DFT results

Within HSE06, as a correction to r²SCAN, the (10-14) surface of Y2CS [R-3m] is found to have an electron affinity χ calculated with HSE06 of 3.43 eV and an ionization energy of the lowest-energy surface (HSE06) of 3.88 eV. CrN₂ [P6₃/mmc, No. 194] was studied in r²SCAN, where its modulus of rigidity equals 250 GPa and its E equals 604 GPa. Within r²SCAN+rVV10, NaSc3Se4 [P63/mmc] is found to have a formation energy of -1.83 eV/atom. In3SbS2 [Immm] was studied in r²SCAN, where its total magnetic moment per atom equals 0.00 μB/atom. Within HSE06, RbBi2Br7 [P-1] is found to have a computed min. direct gap of 3.74 eV. Within r²SCAN, ordered CdSiSb₁.₅P₀.₅ [C2, No. 5] is found to have a computed Eg of 0.76 eV. CrB-type YSi was studied in r²SCAN, where its modulus of rigidity equals 70 GPa and its E equals 168 GPa. BaHCl₃ [P2₁/m, No. 11] was studied in r²SCAN+rVV10, where its formation energy equals -1.98 eV/atom. Within r²SCAN, the (201) surface of orthorhombic CaZrO3 [Pnma] (remark: may be polar) is found to have a specific surface energy of 1.69 J m⁻². the (010) CaNiGa₄ surface [Cmcm, No. 63] was studied in r²SCAN, where its adsorption energy of the undissociated H₂ molecule with the r²SCAN meta-GGA equals -0.13 eV. Zr₃GeO₈ [I4̄2m, No. 121] was studied in HSE06, where its computed min. direct gap equals 5.92 eV. Zr₂Co₂In [P4/mbm, No. 127] was studied in r²SCAN, where its ρ_calc equals 7.91 g/cm^3, its E_compound − E_competing phases equals 1 meV/atom, its atomisation energy per atom equals 4.99 eV/atom and its electronic DOS g(EF) equals 0.74 per eV per atom. the (100) ZrNbCo₄ surface [F4̄3m, No. 216] was studied in r²SCAN, where its work function φ equals 4.27 eV. Within r²SCAN, Cs₈Cd₇In₈RuF₄₈ [Cm, No. 8] is found to have a ρ_calc of 4.86 g/cm^3, an E_compound − E_competing phases of 27 meV/atom and an atomisation energy per atom of 3.86 eV/atom. Niᵢ in B₄C [Cm, No. 8] was studied in the study of a defect (r²SCAN, against HSE06's band edges), where its defect formation enthalpy at mid-gap EF under the growth conditions most favourable to the defect equals 3.05 eV and its ΔEf of the interstitial (EF at mid-gap, μ of the pure element) equals 2.68 eV. MnPt4Zn3 [I4/mmm] was studied in r²SCAN, where its largest atom-resolved magnetic moment equals 4.03 μB, its saturation magnetization equals 0.00 T, its modulus of the electron spin polarization P(EF) equals 0.00 % and its energy change from FM to the most stable non-FM ordering equals -52 meV per magnetic atom. Within r²SCAN, the (101) WMn₃B₄ surface [Pm, No. 6] is found to have a specific surface energy of 2.75 J m⁻². Within r²SCAN, the (101) NbRh surface [P4/mmm, No. 123] is found to have a H adsorption energy (r2SCAN) of -0.89 eV, a N adsorption energy (r2SCAN) of -2.11 eV and a r2SCAN adsorption energy of H relative to that of N of 1.218 eV. Within r²SCANh, α-Zn₂V₂O₇ [C2/c, No. 15] is found to have a computed Eg of 3.77 eV. Pr₃Ni₆Si₂ [Im3̄m, No. 229] was studied in r²SCAN, where its formation energy E_f of the most favorable swap defect between two different elements equals 1.38 eV. SrLuCuS₃ [Cmcm, No. 63] was studied in HSE06, where its computed min. direct gap equals 2.54 eV, its ρ_calc equals 5.50 g/cm^3 and its E_compound − E_competing phases equals -45 meV/atom. Within r²SCAN, Ti₃₅Al₁₄C₂₁P [R3, No. 146] (spin-paired calculation) is found to have a ρ_calc of 4.16 g/cm^3, an atomisation energy per atom of 6.14 eV/atom and an electronic DOS g(EF) of 0.337 per eV per atom. Within r²SCAN, Zr₃Fe₂Si₃ [Cmcm, No. 63] (remark: the magnetic order is undecided) is found to have a total magnetic moment per atom of 0.52 μB/atom. MgCr₂Se₄ [Fd3̄m, No. 227] was studied in r²SCAN, where its bulk modulus K equals 72 GPa. Within r²SCAN, the (012) Y₄Fe₃Al₁₆ surface [Pm, No. 6] is found to have a specific surface energy of 1.35 J m⁻². BaFeF₅ [P2₁2₁2₁, No. 19] was studied in r²SCAN+rVV10, where its modulus of rigidity equals 26 GPa and its E equals 67 GPa. V(N)⁰ in wurtzite-derived Zn₃WN₄ was studied in r²SCAN, where its vacancy-induced Δμ_tot equals 1 μB. Y₄Ag [I4/m, No. 87] was studied in r²SCAN, where its ρ_calc equals 5.18 g/cm^3, its E_compound − E_competing phases equals 46 meV/atom, its atomisation energy per atom equals 3.96 eV/atom and its electronic DOS g(EF) equals 0.97 per eV per atom. Within B3LYP, Pb₇GaZr₈O₂₄ [P1, No. 1] is found to have a ρ_calc of 7.32 g/cm^3 and an E_compound − E_competing phases of 108 meV/atom. RbNb₃O₆(TeO₃)₂ [Pbcm, No. 57] was studied in r²SCAN, where its total magnetic moment per atom equals 0.00 μB/atom. Within HSE06, zincospiroffite (Zn₂Te₃O₈) is found to have a computed min. direct gap of 4.75 eV and a computed SOC-corrected band gap of 4.72 eV. Experimentally, it has a band gap of 3.75 eV (single crystal, optical absorption). TiO [P-62m] was studied in r²SCAN+rVV10, where its Wulff shape elongation equals 1, its Wulff shape flatness equals 1.143, its relative area of the most exposed facet family in the Wulff construction equals 57 %, its average surface energy of the equilibrium crystal shape equals 2.06 J m⁻², its nanoparticle formation energy (size 5 nm) equals -2.701 eV/atom and its ECS sphericity equals 0.93.